Simulation summary

| Formula | Symmetry | Case | experimental value | Functional | Remark | Result |
|---|---|---|---|---|---|---|
| hafnium titanium silicide (HfTiSi4) | Amm2 | (010) face, 3.6 Å film | - | GGA-PBE | - | surface energy γ 1.95 J/m² |
| LiAg2Cd | Fm-3m | (110) surface, 9.1 Å film | - | GGA-PBEsol | - | WF 4.05 eV |
| SnSi3Ge4 | I2_12_12_1 | neutral vacant germanium site (next to 2 Si and 2 Sn), 32-atom cell | - | LDA | - | calculated highest occupied to lowest unoccupied eigenvalue gap 0.000 eV |
| WMo6 | R-3 | (11-20) surface, 5.9 Å film | - | GGA-PBEsol | - | electronic DOS in a window of about ±0.2 eV centered on the Fermi energy 1.059 states/eV per atom |
| bcc Fe | Im-3m | neutral N interstitial, 32-atom cell | - | r²SCAN | - | largest displacement of a host atom 0.336 Å |
| TaMoS2Se2 | P3m1 | neutral vacant tantalum site, 24-atom cell | - | GGA-PBE | doubtful | electronic DOS in a window of about ±0.4 eV centered on the Fermi energy 0.248 states/eV per atom |
| L12 Ni3Si | - | neutral vacant nickel site, 32-atom cell | - | GGA-PBE | - | average outward relaxation of the first-neighbor shell around the defect -0.036 Å; largest displacement of a host atom 0.056 Å |
| Fe2CoNi | Pmmm | - | - | GGA-PBE | - | formation energy per atom 0.00 eV atom⁻¹ |
| ruthenium cobalt palladium silicide (RuCoPd2Si8) | P2/m | neutral silicon-on-palladium antisite defect (site 1 of 2), 24-atom cell | - | LDA | - | average outward relaxation of the first-neighbor shell around the defect 0.035 Å; largest displacement of a host atom 0.056 Å |
| MgZnBr4 | P2/m | - | - | GLLB-SC | - | calculated Eg 5.28 eV |
| platinum sulfide (PtS2) | P-3m1 | - | volume 18.26 Å³/atom (diffraction) | PBE+D3(BJ) | - | atomic volume 17.3 Å^3/atom |
| sodium niobium oxide (NaNbO3) | - | (10-11) surface slab, about 9 Å thick | - | GGA-PBE | - | ionisation energy 6.41 eV |
| GeSn3O8 | P-4m2 | - | - | MACE-MPA-0 (machine-learned potential) | - | atomic volume 27.7 Å^3/atom |
| hafnium germanide (Hf2Ge) | I4/mcm | neutral vacant hafnium site, 24-atom cell, Hf-rich | - | MACE-MPA-0 (machine-learned potential) | - | E_form 3.26 eV |
| Bi4Se3SI4 | Pm | - | - | PET-MAD-S 1.6 (machine-learned potential) | doubtful: the cell and its end members may not have kept one structure | E_mix (ref. BiSI and BiSeI, both Pnma) 1.863 meV per atom |
| Mo-Co-Ni-Cu compound MoCoNiCu | I-4m2 | (100) face, 3.6 Å film | - | GGA-PBE | - | WF 4.52 eV |
| Nb-Rh compound NbRh | P4/mmm | zirconium substituting for niobium, 1 in 16 | - | r²SCAN | - | a 2.869 Å; c-axis lattice parameter 3.829 Å; doped-site bond distance d_avg, averaged over the 12 nearest neighbours 2.862 Å; change in average atomic volume 0.785 % |
| SnO2 | P3221 | - | SnO2 (P42/mnm): formation enthalpy -577.6 kJ/mol (298 K) | TPSS | doubtful: it includes the strain energy of another functional's geometry | formation energy per atom -1.41 eV atom⁻¹ |
| Nb2AsP | Imm2 | (010) face, 6.8 Å film | - | optB88-vdW | doubtful: it includes the strain energy of another functional's geometry | surface energy γ 2.52 J/m² |
| ScSbSTe2 | R3m | atomically thin sheet, 1 layer | - | PBE+D3(BJ) | doubtful | electron affinity (EA) 3.32 eV |
| Ge3Si3N8 | R3 | antimony substituting for germanium, 1 in 6 | - | mBJ | - | total spin magnetic moment of the cell 1 μ_B; maximum site-projected spin moment 0.232 μ_B |
| manganese ruthenium germanide (Mn2RuGe) | Ama2 | (100) face, 6.1 Å film | - | PET-OMat-S (machine-learned potential) | - | surface energy γ 1.73 J/m² |
| TaSTe | I-4m2 | neutral vacant tantalum site, 24-atom cell | - | GGA-PBEsol | - | average outward relaxation of the first-neighbor shell around the defect -0.012 Å; largest displacement of a host atom 0.541 Å |
| GaAlNAs | R3m | (11-20) face, 5.3 Å film | - | r2SCAN+rVV10 | - | electron affinity (EA) 4.22 eV |